DFT results

Calculations on InAs (indium arsenide) (-3% equibiaxial strain in (001)) with GFN1-xTB (tight binding) (remark: without LO-TO splitting) yield a top zone-centre optical mode of 239 1/cm. In the lab, unstrained InAs (zinc blende, F-43m) shows a highest zone-centre phonon of 217.3 cm⁻¹ (300 K, Raman).